NiAlGa in Amm2 by DFT (PBEsol) → volume per atom 15 Å3/atom
ordered Bi<sub>2</sub>Se<sub>0.5</sub>S<sub>1.5</sub>Te in Pm by r2SCAN+D3(BJ) → average distance from Se to its 3 nearest neighbors 2.859 Å, average distance from S to its 3 nearest neighbors 2.751 Å
MgYPdCu in F-43m by SevenNet-l3i5 (machine-learned potential) → E<sub>form</sub> -0.5 eV/atom
RuNiSi2 in P4mm by DFT (r2SCAN) → mass density 7.331 g/cm3, ⟨d<sub>NN</sub>⟩ 2.328 Å, unit-cell parameter a 3.104 Å, unit-cell parameter c 5.075 Å, mean distance d<sub>avg</sub> of the 6 nearest atoms from the Ru site 2.458 Å
Zr<sub>3</sub>PdPt<sub>2</sub>Zn<sub>3</sub>In<sub>3</sub> in Imm2, under 20 GPa by DFT (r2SCAN) → lowest zone-center optical phonon frequency (negative if imaginary) 40.31 cm^-1
TiZn<sub>3</sub> in P4/mmm by hybrid DFT (HSE06) → volume per atom 15 Å3/atom [measured: TiZn3 (Pm-3m): volume = 15.20 Å³/atom (diffraction)]
Na2PbHgCl6 in R3 by DFT (r2SCAN) → E<sub>form</sub> -1.5 eV/atom
TaTiN<sub>2</sub> in Cmc2<sub>1</sub>, using the TaWN<sub>2</sub> cell parameters by DFT (r2SCAN) → electron-phonon coupling parameter 0.567, electronic mean free path at T = 300 K 2.700 nm
PtPd<sub>2</sub>Li in P4/mmm by PBEsol+DMFT → computed bandgap energy 0.0 eV
Mo<sub>2</sub>SnP in Pmn2<sub>1</sub> by DFT (PBEsol) (remark: without LO-TO splitting) → highest Γ-point phonon frequency 398 cm^-1
ordered AuBr<sub>0.5</sub>I<sub>0.5</sub> in P4<sub>2</sub>cm by DFT (LDA) → CBM effective mass 0.49 mₑ
ordered Ba<sub>0.5</sub>Ca<sub>0.5</sub>NiSi in P4mm by DFT (PBEsol) → unit-cell parameter a 3.978 Å, unit-cell parameter c 8.335 Å, mass density 4.419 g/cm3, ⟨d<sub>NN</sub>⟩ 2.568 Å
Be2Hg4TeSe5 in Cm, -4.5% biaxial strain in the (001) plane, other dimensions held by PET-OMAD-S+D3(BJ) (machine-learned potential) → lowest zone-center optical phonon frequency (negative if imaginary) 16.31 cm^-1
In2GaAs3 in P3m1 by MACE-MPA-0 (machine-learned potential) → E<sub>form</sub> -0.3 eV/atom
InAl<sub>2</sub>B<sub>2</sub>As<sub>5</sub> in Imm2 by DFT (r2SCAN) → E<sub>form</sub> -0.2 eV/atom
ordered CuAlSe<sub>0.5</sub>S<sub>1.5</sub> in C2, uniaxial strain ∥ [010]: +2% by B3PW91 → volume per atom 20 Å3/atom
FrRb<sub>2</sub>Ag<sub>3</sub>Bi<sub>2</sub> in R-3m by MS0 → computed bandgap energy 1.3 eV
Mg2Y3Sc in P4/mmm, -3% uniaxial strain along [100] by DFT (r2SCAN) → volume per atom 28 Å3/atom
rock-salt TlCl by DFT (PBEsol) (remark: without LO-TO splitting) → highest Γ-point phonon frequency 77 cm^-1 [measured: TlCl (Pm-3m): zone-centre TO phonon = 63 cm⁻¹ (infrared reflectivity oscillator fit)]
RbCdClBr<sub>2</sub> in P2<sub>1</sub>/m, +0.75% equibiaxial strain in (001) by DFT (r2SCAN) → lowest zone-center optical phonon frequency (negative if imaginary) 37.66 cm^-1, direction-averaged optical dielectric constant 3.019, directionally averaged long-wavelength refractive index 1.738
CsSrInCl<sub>6</sub> in P312 by PBEsol+D3(BJ) → direction-averaged optical dielectric constant 2.505, directionally averaged long-wavelength refractive index 1.583, signed birefringence (n<sub>ε</sub> − n<sub>ω</sub>) -0.066
ZnPb<sub>2</sub>Sn<sub>2</sub>Te<sub>5</sub> in Imm2 by SevenNet-l3i5 (machine-learned potential) → E<sub>form</sub> -0.3 eV/atom
NaBrF<sub>2</sub> in P6<sub>3</sub>/mmc by DFT (r2SCAN) → directionally averaged hole effective mass (harmonic mean) 1.320 mₑ
LaPdGa<sub>6</sub> in P4/mmm by HSEsol (remark: doubtful) → N(E) within ~0.2 eV of E<sub>F</sub> 0.249 states/eV per atom